Simulation summary

Q: What does DFT (r2SCAN) give for a C_N center (site 5 of 8) in HfW3Mo4N8 [Pm] (12.5% C)?
A: The lattice constant a is 5.061 Å, the b-axis lattice constant is 2.890 Å, the unit cell dimension c is 11.36 Å, the average of the 6 shortest interatomic distances from the doping site is 2.184 Å and the relative change in volume per atom is 0.855 %.

Q: What does DFT (r2SCAN) give for an O_N center (next to 4 Sc and 2 Y) in Y2Sc5AlN8 [C2/m] (1 in 16)?
A: The lattice constant a is 10.10 Å, the b-axis lattice constant is 4.606 Å, the unit cell dimension c is 9.174 Å, the average of the 6 shortest interatomic distances from the doping site is 2.337 Å and the relative change in volume per atom is -0.394 %.

Task: estimate the DFT (r2SCAN) result for B substituting for Al (site 3 of 5) in InGa2Al5P8 [Pm] (1 in 10).
Answer: lattice constant a 6.341 Å, b-axis lattice constant 3.851 Å, unit cell dimension c 13.38 Å, average of the 4 shortest interatomic distances from the doping site 2.081 Å and relative change in volume per atom -3.093 %

Experimentally, Cr3NAs (I4/mcm) has a = 5.36, c = 8.066 Å (diffraction).
Q: What does DFT-PBEsol give for Cr3NAs [I4/mcm] (remark: doubtful)?
A: The lattice constant a is 5.256 Å, the unit cell dimension c is 7.893 Å, the density ρ is 7.460 g cm⁻³, the nearest-neighbor distance averaged over all atoms is 2.030 Å and the mean nearest-neighbour (NN) distance of arsenic for a coordination number of 8 is 2.503 Å.

Task: estimate the DFT (r2SCAN) result for substitutional vanadium on the Al site (site 2 of 2) in D022 niobium trialuminide [I4/mmm] (1 in 27).
Answer: lattice constant a 3.840 Å, unit cell dimension c 8.583 Å, average of the 12 shortest interatomic distances from the doping site 2.800 Å and relative change in volume per atom 0.387 %

Q: What does DFT-PBEsol give for a Be_Zn center in orthorhombic zinc germanium nitride [Pna21] (1 in 8)?
A: The lattice constant a is 5.413 Å, the b-axis lattice constant is 6.346 Å, the unit cell dimension c is 5.146 Å, the average of the 4 shortest interatomic distances from the doping site is 1.833 Å and the relative change in volume per atom is -2.354 %.

Task: estimate the DFT-PBEsol result for a (110)-oriented slab of Ta3In (about 7 Å thick).
Answer: lattice constant a 4.821 Å, b-axis lattice constant 6.319 Å, nearest-neighbor distance averaged over all atoms 2.792 Å and out-of-plane distance between the outermost atoms 5.536 Å

Q: What does DFT (r2SCAN) give for a Na_Zr center in ZrRu3C [Pm-3m] (1 in 8)?
A: The lattice constant a is 4.072 Å, the average of the 12 shortest interatomic distances from the doping site is 2.939 Å and the relative change in volume per atom is -0.014 %.

Task: estimate the DFT (r2SCAN) result for Fe substituting for Ga (site 1 of 2) in In2GaAs3 [R3] (1 in 4).
Answer: lattice constant a 7.279 Å, unit cell dimension c 20.73 Å, average of the 4 shortest interatomic distances from the doping site 2.464 Å and relative change in volume per atom -0.185 %

Q: What does DFT-PBEsol give for a Sc_Ag center in silver indium selenide [R-3m] (14.3% Sc)?
A: The lattice constant a is 3.951 Å, the unit cell dimension c is 19.44 Å, the average of the 6 shortest interatomic distances from the doping site is 2.732 Å and the relative change in volume per atom is 1.141 %.

Task: estimate the DFT (r2SCAN) result for Sc2ZrAl6 [P6/mmm].
Answer: lattice constant a 7.692 Å and unit cell dimension c 3.180 Å

Q: What does DFT (r2SCAN) give for LaAu10Ag2 [P-1]?
A: The lattice constant a is 5.581 Å, the b-axis lattice constant is 7.228 Å and the unit cell dimension c is 7.275 Å.